Computed values

PET-OMAD-S (machine-learned potential) run on HfWTiC3 (P3m1, trigonal) finished: V/N = 10.7 A^3/atom
PET-OMat-S (machine-learned potential) run on alpha-CaF2, (001) biaxial strain, ε = +4.5% finished: elastic strain energy = 28.57 meV atom⁻¹, average in-plane stress (tensile positive) = 6.772 GPa
r²SCAN run on GaBP2 (P3m1, trigonal) finished: V/N = 16.0 A^3/atom
PBEsol run on A15 V3Pt finished: bulk modulus = 241 GPa
PW91 run on AlB2N3 (I-4m2) finished: θD from elastic constants = 1365 K
PBEsol run on CuAu-ordered GaAlAs2 (P-4m2, tetragonal), (110) biaxial strain, ε = +2.4% finished: length of lattice vector a = 4.025 Å, lattice constant c = 5.817 Å, density = 4.348 g/cm³, avg. NN distance rNN = 2.481 Å, minimum first-shell coordination distance d_min of As = 2.480 Å, maximum first-shell bond length around arsenic = 2.487 Å
PBEsol run on LuNi2Si2 (I4/mmm, tetragonal) finished: bulk modulus = 154 GPa
PBEsol run on Cu3AlGa2O6 (C2/m, monoclinic) finished: transverse sound velocity vt of the polycrystalline aggregate = 3.393 km/s, θD from elastic constants = 515.3 K
MS2 run on alpha-NaAlO2 (R-3m, rhombohedral) finished: V/N = 9.4 A^3/atom
PET-OMAD-S (machine-learned potential) run on SrCa2NBi (P4/mmm, tetragonal) (remark: doubtful: the cell and its end members may not have kept one structure) finished: ΔH_mix relative to Ca3NBi (Pm-3m) and Sr3NBi (Pm-3m) = 16.73 meV atom⁻¹
GW (G₀W₀@PBE) run on rock-salt SrSe, (001) biaxial strain, ε = +3% finished: computed direct gap Eg,dir = 4.110 eV; vs experimental value: unstrained SrSe (NaCl structure, Fm-3m): smallest direct gap 4.47 eV (2 K, at X)
PBEsol run on 2H-AgAlO2, at 2 GPa finished: length of lattice vector a = 2.869 Å, lattice constant c = 12.15 Å, density = 6.398 g/cm³, avg. NN distance rNN = 1.955 Å, minimum first-shell coordination distance d_min of O = 1.913 Å, maximum first-shell bond length around oxygen = 2.080 Å; vs experimental value: AgAlO2 (P63/mmc) at ambient pressure: a = 2.896, c = 12.219 Å (diffraction)
PET-OMAD-S (machine-learned potential) run on ScInN2 (R-3m, rhombohedral) finished: formation energy per atom = -0.94 eV atom⁻¹
GW (G₀W₀@PBE) run on GaAlN2 (P3m1, trigonal), (0001) biaxial strain, ε = +1% finished: computed bandgap energy = 4.22 eV
r²SCAN run on antiperovskite Na3OCl, (001) biaxial strain, ε = +1.5% finished: density = 2.202 g/cm³, avg. NN distance rNN = 2.426 Å, minimum first-shell coordination distance d_min of Na = 2.218 Å, maximum first-shell bond length around sodium = 2.262 Å, strain perpendicular to the (001) plane = -0.486 %
PBEsol run on rock-salt SrS (Fm-3m, cubic) finished: computed direct gap Eg,dir = 2.760 eV; vs experimental value: smallest direct gap 4.83 eV (NaCl type, single crystal, 2 K, direct gap at X point)